Computed values

CaWO₄ [I4₁/a]
functional: LC-ωPBE+SOC
theoretical electronic band gap: 11.35 eV

HfTi₂CuAu₂Al₃ [Amm2]
functional: r2SCAN meta-GGA
remark: doubtful
electrical resistivity at 300 K: 105.8 μΩ-cm

Al₂BiSe [R3̄m]
functional: r2SCAN meta-GGA
lowest Γ-point phonon frequency excluding acoustic modes (imaginary reported as negative): 52.41 1/cm

TiGe₂ [P6₂22]
functional: DFT-LDA
average DOS within approximately ±0.2 eV of the Fermi level: 0.441 states/eV per atom

Mo2BC [Amm2]
functional: r2SCAN meta-GGA
lowest Γ-point phonon frequency excluding acoustic modes (imaginary reported as negative): 200.9 1/cm

Ni₂AuCd [P4/mmm], [100] axis strained uniaxially by +0.5%
functional: r2SCAN meta-GGA
c-axis length: 3.421 Å
volumetric mass density: 12.46 g cm⁻³
mean nearest-neighbour distance: 2.659 Å
shortest Ni–neighbor distance in the first coordination shell: 2.659 Å
maximum distance from Ni to its first-shell neighbors: 2.884 Å
avg. transverse strain ε_T: -0.222 %

ordered ZrS₀.₅Se₁.₂₅Te₀.₂₅ [P3m1]
functional: LDA (VWN)
average DOS within approximately ±0.4 eV of the Fermi level: 0.210 states/eV per atom

Ba₂LaAsO₆ [Fm3̄m]
functional: DD-RSH-CAM
theoretical smallest valence-to-conduction band gap at the same k-point: 7.125 eV

B₅N₄P [Imm2]
functional: r2SCAN meta-GGA
ΔE_f: -0.79 eV/atom

Ga5N2AsSb2 [Cm]
functional: r2SCAN meta-GGA
ΔE_f: -0.13 eV/atom

FeRh₂In [R3̄m], (0001)-plane biaxial strain: +2%
functional: SevenNet-0 (machine-learned potential)
remark: not the ground state
atomic volume: 15.6 Å³ per atom

SrCaMgPAs [Cmc2₁], pressurized to 1 GPa
functional: DD-PBE0
theoretical electronic band gap: 1.83 eV

Sr₂K₂NiO₂S₂ [I4/mmm]
functional: MACE-MPA-0 (machine-learned potential)
second-order elastic constant C44: 4.02 GPa
Poisson's ratio from the Hill-averaged bulk and shear moduli: 0.317
polycrystalline longitudinal sound velocity: 3.643 km s⁻¹
polycrystalline transverse sound velocity: 1.884 km s⁻¹
θ_D^el: 227.1 K

Ti₃CoIr₂Al₆ [Cmmm], pressurized to 20 GPa
functional: DFT (PBEsol)
lowest Γ-point phonon frequency excluding acoustic modes (imaginary reported as negative): 124.2 1/cm

zinc-blende MgSe [F-43m], at 1.5 GPa
functional: PET-OMAD-S (machine-learned potential)
polycrystalline longitudinal sound velocity: 4.484 km s⁻¹
polycrystalline transverse sound velocity: 1.800 km s⁻¹
θ_D^el: 206.6 K

RhCu2Zn4 [I4/mmm], on the lattice of RhPt2Zn4
functional: HSE06 hybrid DFT
theoretical electronic band gap: 0.00 eV

SrCu₂ [Fd3̄m]
functional: DFT-LDA
average DOS within approximately ±0.2 eV of the Fermi level: 0.650 states/eV per atom

MgLi₂TiSe₄ [I4̄]
functional: PET-MAD-S 1.6 (machine-learned potential)
bulk elastic modulus: 33 GPa

wurtzite SiC
functional: DD-r²SCANH
theoretical electronic band gap: 3.53 eV
measured: band gap = 3.33 eV (optical)

ordered Hg₀.₅Zn₀.₅Te [I4̄2d], pressurized to 1.5 GPa
functional: Stillinger-Weber (force field)
atomic volume: 30.0 Å³ per atom

NaLiGeF₆ [P312]
functional: PBEsol+D3(BJ)
theoretical smallest valence-to-conduction band gap at the same k-point: 5.985 eV

Nb2Ni3Co [R-3m]
functional: r²SCAN-L
atomic volume: 12.8 Å³ per atom

Sr₂AlTaO₆ [P4/mmm]
functional: MACE-MPA-0 (machine-learned potential)
ΔE_f: -3.17 eV/atom

CsOsF₆ [R3̄m]
functional: DFT-LDA
lowest Γ-point phonon frequency excluding acoustic modes (imaginary reported as negative): -51.59 1/cm

Ag₂CdSnS₂Se₂ [C2]
functional: DFT (PBEsol)
theoretical electronic band gap: 0.00 eV

anti-Ruddlesden–Popper Ca₄As₂O
functional: PET-OMAD-S (machine-learned potential)
second-order elastic constant C44: 39.05 GPa
Poisson's ratio from the Hill-averaged bulk and shear moduli: 0.208
polycrystalline longitudinal sound velocity: 5.755 km s⁻¹
polycrystalline transverse sound velocity: 3.495 km s⁻¹
θ_D^el: 409.8 K

CdSnO3 [Cmcm], on the lattice of SrSnO3
functional: r2SCAN meta-GGA
remark: without LO-TO splitting
top zone-centre optical mode: 601 1/cm

ordered Cs₀.₅Rb₁.₅N₃I [P4]
functional: DFT (PBEsol)
ΔE_f: -0.70 eV/atom

VMnAl₂ [F4̄3m]
functional: optB86b-vdW
ΔE_f: -0.26 eV/atom

ZrTa₅Al₃C₃ [Cm]
functional: r²SCAN+SOC
atomic volume: 14.7 Å³ per atom

Ca2GeO4 [Pbam]
functional: AM05
directionally averaged hole effective mass (harmonic mean): 1.901 m0

In₂MnZnF₆ [Fm3̄m]
functional: DSH
magnetic moment per atom: 0.50 μ_B/atom